Compound & Space group & System & Functional & Remark & Result & experiment \\
\hline
tetragonal lithium thallium selenide (LiTlSe) & P4/nmm & - & DFT (r2SCAN) & - & theoretical density 6.58 g/cm³; E_hull (compound itself excluded from the hull) 31 meV/atom & - \\
tetragonal intermetallic ScMnPt2 & I4/mmm & - & DFT (r2SCAN) & - & theoretical density 12.45 g/cm³; E_hull (compound itself excluded from the hull) 39 meV/atom; cohesive energy (E_coh) 5.66 eV/atom; DOS at the Fermi level 0.36 per eV per atom & - \\
triclinic Hg7Cd8PtSe8S8 & P1 & - & r²SCAN+rVV10 & - & E_f -0.44 eV/atom & - \\
orthorhombic thulium gallium telluride (Tm2GaTe) & Cmcm & - & DFT (r2SCAN) & - & cell volume per atom 25.1 Å³/atom & - \\
cubic samarium bismuth oxide (SmBi3O6) & Pa-3 & (100) slab & DFT (r2SCAN) & 4f levels left out & ionization potential (IP) 4.18 eV & - \\
tetragonal lithium copper indium telluride (LiCuIn2Te4) & I-4 & - & derived from HSE06, and from the study of doping limits (r²SCAN+rVV10, against HSE06's band edges) & - & width of the Fermi-level window between the doping limits 0.97 eV & - \\
Hg2GeSiP4 & I-4 & (110) surface & DFT (r2SCAN) & - & γ_surf 0.83 J/m^2 & - \\
tetragonal calcium copper germanide (CaCu6Ge2) & P4/mmm & (100) slab & the study of adsorption in HSE06+D4 (starting from r²SCAN's structures) & - & ΔE_ads(COOH) at the HSE06-D4 level -1.91 eV; ΔE_ads(HCOO) at the HSE06-D4 level -3.38 eV; E_ads(COOH) − E_ads(HCOO) (HSE06+D4) 1.464 eV & - \\
orthorhombic molybdenum rhodium phosphide (MoRhP) & Pnma & - & DFT (r2SCAN) & - & G-modulus 111 GPa; E-modulus 290 GPa & - \\
monoclinic NaBa4B10O18ClF2 & P21/c & (100) slab & DFT (r2SCAN) & - & γ_surf 0.69 J/m^2 & - \\
tetragonal intermetallic ZrTiAg & I4mm & - & DFT (r2SCAN) & - & G-modulus 46 GPa; E-modulus 123 GPa & - \\
orthorhombic cesium magnesium tin phosphide (Cs2Mg3SnP4) & Ibam & temperature: 1200 & PET-MAD & - & thermal expansion anisotropy (α_max − α_min along the cell axes) from 300 K to 1200 K in MD with a universal potential 13.3 10⁻⁶/K & - \\
monoclinic SrCa3Mg4Si8O24 & P2 & - & G0W0 from r²SCAN & - & calculated G0W0 band gap 8.47 eV & - \\
triclinic iron aluminum silicide (Fe4Al3Si) & P-1 & (100) slab & RPBE & - & E_ads(O) from RPBE -1.54 eV; E_ads(N) from RPBE -0.72 eV; nitrogen adsorption energy minus oxygen adsorption energy calculated with the RPBE functional 0.826 eV & - \\
MgZn3Te4 & I-42m & - & hybrid DFT (HSE06) & - & calculated lowest direct bandgap 2.45 eV; calculated band gap including spin-orbit coupling 2.15 eV & MgZn3Te4 (alloy, F-43m): band gap = 2.4 eV (UV-vis-NIR transmittance) \\
hexagonal strontium iron nitride (Sr3FeN3) & P63/m & (10-11) slab & DFT (r2SCAN) & - & ΔE_ads(NH2) at the r²SCAN level -1.17 eV & - \\
high-temperature clinoenstatite (MgSiO3) & C2/c & neutral missing oxygen atom & DFT (r2SCAN) & - & vacancy-induced Δμ_tot 0.00 μ_B & - \\
orthorhombic strontium tin oxide (Sr2SnO4) & Cmce & - & hybrid DFT (HSE06) & - & cell volume per atom 14.8 Å³/atom & - \\
tetragonal samarium bismuth telluride (Sm5Bi4Te) & I4/m & - & r²SCAN+rVV10 & - & E_f -1.31 eV/atom & - \\
orthorhombic rubidium silver niobium selenide (Rb2AgNbSe4) & Fddd & - & r²SCAN+rVV10 & - & cell volume per atom 31.6 Å³/atom & volume = 32.20 Å³/atom (diffraction) \\
monoclinic C6O10N10F2 & P21/c & (10-2) slab & r²SCAN+rVV10 & - & γ_surf 0.11 J/m^2 & - \\
orthorhombic intermetallic Y2Ag5Al5 & Pmmm & neutral missing aluminum atom & DFT (r2SCAN) & - & vacancy-induced Δμ_tot 0.00 μ_B & - \\
antiperovskite Tb3AlC & - & (100) slab & DFT (r2SCAN) & - & γ_surf 1.16 J/m^2 & - \\
monoclinic GeTeSe & P21/m & (10-2) slab & r²SCAN+rVV10 & - & γ_surf 0.29 J/m^2 & - \\